* rhombohedral SrAl2HfO6 (space group R32): PBEsol V/N 10 Å³/atom
* B2 PdCu (space group Pm-3m), at 3 GPa: r2SCAN V/N 13 Å³/atom; vs measured: PdCu (Pm-3m) at ambient pressure: volume = 13.34 Å³/atom (diffraction)